Al₂BGaN₄ (I4̄2m, tetragonal) ((100) in-plane biaxial strain of +1.6%) was studied in revTPSS, where its electron effective mass equals 0.40 m_0.
CuPt (P6̄m2, hexagonal) was studied in PBEsol, where its volume per atom equals 13.4 Å3/atom.
hexagonal zinc telluride (P6₃mc, hexagonal) ((0001) in-plane biaxial strain of -1.2%) was studied in PET-MAD-S 1.6 (machine-learned potential), where its E(ε) − E(0) equals 2.674 meV per atom and its direction-averaged in-plane stress σip (positive for tension) equals -1.275 GPa.
cubic indium(III) phosphide (F4̄3m, cubic) was studied in r²SCAN, where its volume per atom equals 25.7 Å3/atom. As measured, it has a volume of 25.41 Å³/atom (diffraction).
Within LDA, chalcopyrite silver gallium telluride is found to have an enthalpy of formation of -0.22 eV atom⁻¹. Experimentally, AgGaTe2 (I-42d) has a formation enthalpy of -119.6 kJ/mol (298 K, EMF).
Within WC, C₃TaTi₂ (P3̄m1, trigonal) is found to have a volume per atom of 10.3 Å3/atom.
Within PET-MAD-S 1.6 (machine-learned potential), phi-AgIn₂ ((001) in-plane biaxial strain of -0.5%) is found to have an E(ε) − E(0) of 0.270 meV per atom and a direction-averaged in-plane stress σip (positive for tension) of -0.376 GPa.
Within WC, wurtzite zinc(II) oxide ([0001] axis strained uniaxially by +2.25%) (remark: without LO-TO splitting) is found to have a top zone-centre optical mode of 550 cm-1. In the lab, ZnO (P63mc) shows a highest zone-centre phonon of 552 cm⁻¹ (the silent B1 mode, at 10 K, by inelastic neutron scattering, on a single crystal).
Within PBE, AgCu₂Ni (I4/mmm, tetragonal) is found to have an enthalpy of formation of 0.12 eV atom⁻¹.
AlIn₂N₃ (Imm2, orthorhombic) (fixed Ga₂AlN₃ cell) was studied in PBEsol, where its mean nearest-neighbour (NN) spacing equals 1.851 Å and its ⟨d⟩ from the In site to its 4 NNs equals 2.014 Å.
body-centered tetragonal indium ([100] axis strained uniaxially by -1.2%) was studied in r²SCAN, where its DOS within ~0.2 eV of EF equals 0.427 states/eV per atom, its avg. Fermi velocity vF equals 15.66 10⁵ m/s, its orientationally averaged unscreened plasma frequency equals 10.94 eV and its ⟨ρλ⟩ (orientational average) equals 7.017 10⁻¹⁶ Ω m². Measurements on unstrained In (I4/mmm) find a plasma energy of 10.9 eV (unrestricted Drude plus two-Lorentz fit).
Within PET-OMAD-S (machine-learned potential), AlBP₂ (P4̄m2, tetragonal) is found to have a volume per atom of 15.7 Å3/atom.